DFT results

Q: What does HSE06@PBE give for La5YO9 (space group Cm)?
A: The calculated width of the largest electronic gap close to E_F is 5.744 eV and the calculated gap between the highest occupied and lowest unoccupied levels is 5.744 eV.

Task: estimate the RPBE result for the neutral V_{Si} defect in stishovite (SiO2) (24-atom supercell) (remark: doubtful: the moment doesn't fit the electron count, so bands are partly filled on this k-mesh).
Answer: calculated width of the largest electronic gap close to E_F 5.730 eV and calculated gap between the highest occupied and lowest unoccupied levels 0.000 eV
When undoped SiO2 (P42/mnm) is measured, the optical gap is 8.75 eV (single crystal, 290 K, optical absorption threshold).

Task: estimate the LDA result for the Bi_{Ti} defect in Sr3HfTi2O9 (space group P-3m1) (substitution level 1/4).
Answer: calculated width of the largest electronic gap close to E_F 1.128 eV and calculated gap between the highest occupied and lowest unoccupied levels 0.000 eV

Q: What does BLYP give for the neutral V_{C} defect (site 1 of 6) in ordered Sn0.5Si0.5C (space group P3m1) (36-atom supercell) (remark: doubtful: the moment doesn't fit the electron count, so bands are partly filled on this k-mesh)?
A: The calculated width of the largest electronic gap close to E_F is 0.321 eV and the calculated gap between the highest occupied and lowest unoccupied levels is 0.000 eV.

Q: What does HSEsol give for the neutral Si_{C} defect (site 1 of 6) in PbSi5C6 (space group P3m1) (36-atom supercell)?
A: The calculated width of the largest electronic gap close to E_F is 0.865 eV and the calculated gap between the highest occupied and lowest unoccupied levels is 0.865 eV.

Q: What does HSE06 give for Sr substituting for Ca in CaB6 (space group Pm-3m) (1 in 4)?
A: The calculated width of the largest electronic gap close to E_F is 0.366 eV and the calculated gap between the highest occupied and lowest unoccupied levels is 0.366 eV.
Measurements on undoped CaB6 (Pm-3m) find a band gap of 1.0 eV.

Q: What does LDA give for AlBN2 (space group P3m1)?
A: The calculated width of the largest electronic gap close to E_F is 4.098 eV and the calculated gap between the highest occupied and lowest unoccupied levels is 4.098 eV.

Q: What does r2SCANh give for the Sb_{N} defect in layered hexagonal ScN (substitution level 1/16)?
A: The calculated width of the largest electronic gap close to E_F is 0.903 eV and the calculated gap between the highest occupied and lowest unoccupied levels is 0.903 eV.
Experiment gives undoped ScN (rock salt, Fm-3m) a band gap of 1.2 eV (ARPES).

Q: What does RPBE give for a sheet of Al2SeS?
A: The calculated width of the largest electronic gap close to E_F is 2.133 eV and the calculated gap between the highest occupied and lowest unoccupied levels is 2.133 eV.

Q: What does r2SCAN give for NaSrIn3P4 (space group P-43m)?
A: The calculated width of the largest electronic gap close to E_F is 0.639 eV and the calculated gap between the highest occupied and lowest unoccupied levels is 0.639 eV.

Task: estimate the HSE06@PBE result for the neutral V_{Ge} defect (next to 1 Ge and 2 P) in NaGe3P3 (space group Pmc2_1) (28-atom supercell) (remark: doubtful: the cell, or its vacuum, may be too small for this result).
Answer: calculated width of the largest electronic gap close to E_F 1.773 eV and calculated gap between the highest occupied and lowest unoccupied levels 1.773 eV
In the lab, undoped NaGe3P3 (Pmc21) shows a band gap of 2.06 eV (powder, diffuse reflectance).

Task: estimate the HSE06 result for 2H-SiC (space group P6_3mc) (biaxially strained by -0.5% in the (0001) plane).
Answer: calculated width of the largest electronic gap close to E_F 3.122 eV and calculated gap between the highest occupied and lowest unoccupied levels 3.122 eV
Measurements on unstrained SiC (2H, P63mc) find a band gap of 3.3 eV (indirect).

Task: estimate the LDA result for the In_{Cd} defect in cubic perovskite CsCdF3 (space group Pm-3m) (substitution level 1/8).
Answer: calculated width of the largest electronic gap close to E_F 2.798 eV and calculated gap between the highest occupied and lowest unoccupied levels 0.000 eV

Q: What does PBE give for the F_{O} defect (site 2 of 4) in Na2La2Si3O10 (space group I4/mmm) (10% F-doped)?
A: The calculated width of the largest electronic gap close to E_F is 2.072 eV and the calculated gap between the highest occupied and lowest unoccupied levels is 0.000 eV.

Q: What does HSE06@PBE give for a neutral O vacancy (2-fold site) in InAlO3 (space group R32) (40-atom cell)?
A: The calculated width of the largest electronic gap close to E_F is 2.235 eV and the calculated gap between the highest occupied and lowest unoccupied levels is 2.235 eV.

Task: estimate the HSE06 result for the neutral Co_{Ag} defect in AgCoO2 (space group R-3m) (28-atom supercell).
Answer: calculated width of the largest electronic gap close to E_F 1.875 eV, calculated gap between the highest occupied and lowest unoccupied levels 1.875 eV, cell spin magnetic moment 2 μ_B and largest single-site spin moment (m_max) 2.088 μ_B

Task: estimate the mBJ result for cubic SrSnO3 (space group Pm-3m).
Answer: calculated width of the largest electronic gap close to E_F 2.747 eV and calculated gap between the highest occupied and lowest unoccupied levels 2.747 eV
In experiments on SrSnO3 (perovskite, Pnma), the optical gap is 4.06 eV.

Task: estimate the HSE06 result for ordered WS1.5Se0.5 (space group P-3m1).
Answer: calculated width of the largest electronic gap close to E_F 1.211 eV and calculated gap between the highest occupied and lowest unoccupied levels 1.211 eV

Task: estimate the r2SCAN result for the N_{O} defect (site 3 of 4) in ZnSiO3 (space group Imm2) (substitution level 1/30).
Answer: calculated width of the largest electronic gap close to E_F 1.602 eV and calculated gap between the highest occupied and lowest unoccupied levels 1.573 eV

Q: What does PBEsol give for a neutral Mg vacancy (site 2 of 4) in Mg6O5S (space group P2/m) (24-atom cell) (remark: doubtful: the moment doesn't fit the electron count, so bands are partly filled on this k-mesh)?
A: The calculated width of the largest electronic gap close to E_F is 2.788 eV and the calculated gap between the highest occupied and lowest unoccupied levels is 0.000 eV.

Task: estimate the HSE06 result for the Sb_{Se} defect (site 1 of 2) in WSeS (space group C2/m) (substitution level 1/8).
Answer: calculated width of the largest electronic gap close to E_F 1.286 eV and calculated gap between the highest occupied and lowest unoccupied levels 0.000 eV
Measurements on WSeS (P3m1) find an optical gap of 1.89 eV (film, 1 layer, 4 K, reflectance contrast and photoluminescence).

Q: What does HSE06@PBE give for the neutral F_{i} defect in ordered Rb0.5K0.5AlF4 (space group Cmmm) (24-atom supercell)?
A: The calculated width of the largest electronic gap close to E_F is 5.839 eV, the calculated gap between the highest occupied and lowest unoccupied levels is 3.700 eV, the cell spin magnetic moment is 1 μ_B and the largest single-site spin moment (m_max) is 0.449 μ_B.

Task: estimate the HSE06 result for Si3GeO8 (space group C2).
Answer: calculated width of the largest electronic gap close to E_F 6.840 eV and calculated gap between the highest occupied and lowest unoccupied levels 6.840 eV

Q: What does GLLB-SC give for 2H-WS2?
A: The calculated width of the largest electronic gap close to E_F is 1.528 eV and the calculated gap between the highest occupied and lowest unoccupied levels is 1.528 eV.
When it is measured, the band gap is 1.4 eV (layered van der Waals crystal, 300 K, ionic liquid-gated ambipolar transistor transfer curves).

Task: estimate the AM05 result for ordered Li3OCl0.5Br0.5 (space group P4/mmm).
Answer: calculated width of the largest electronic gap close to E_F 4.691 eV and calculated gap between the highest occupied and lowest unoccupied levels 4.691 eV

Q: What does optB88-vdW give for WSTe (space group P-3m1) (under -2.25% of biaxial strain in the (0001) plane (on the ordered crystal's own axes))?
A: The calculated width of the largest electronic gap close to E_F is 0.557 eV and the calculated gap between the highest occupied and lowest unoccupied levels is 0.557 eV.

Q: What does mBJ give for the neutral Zn_{Mg} defect in MgZn2Se3 (space group P3m1) (24-atom supercell)?
A: The calculated width of the largest electronic gap close to E_F is 2.908 eV and the calculated gap between the highest occupied and lowest unoccupied levels is 2.908 eV.

Q: What does LDA give for Bi substituting for S in Ga2SeS (space group P-6m2) (1 in 8)?
A: The calculated width of the largest electronic gap close to E_F is 0.882 eV and the calculated gap between the highest occupied and lowest unoccupied levels is 0.000 eV.

Task: estimate the PBE result for the Ga_{Sn} defect in Sn2TiGeSe8 (space group P-4) (substitution level 1/4).
Answer: calculated width of the largest electronic gap close to E_F 0.907 eV and calculated gap between the highest occupied and lowest unoccupied levels 0.000 eV

Task: estimate the PBE+D4 result for ordered LiGa0.5Al0.5O2 (space group C2/m).
Answer: calculated width of the largest electronic gap close to E_F 4.775 eV and calculated gap between the highest occupied and lowest unoccupied levels 4.775 eV

Task: estimate the PBEsol result for Na3In2CoO6 (space group C2/m).
Answer: calculated width of the largest electronic gap close to E_F 1.212 eV and calculated gap between the highest occupied and lowest unoccupied levels 1.212 eV

Task: estimate the PBEsol result for the Bi_{Ge} defect (site 1 of 3) in ordered Ge0.3Si0.7 (space group Cm) (substitution level 1/9) (remark: doubtful: the k-points may have missed a band edge, or a crossing of bands).
Answer: calculated width of the largest electronic gap close to E_F 0.385 eV and calculated gap between the highest occupied and lowest unoccupied levels 0.000 eV
As measured, Ge0.3Si0.7 (alloy, amorphous) has an optical gap of 1.5 eV (film, hydrogenated (a-SiGe:H), Tauc plot).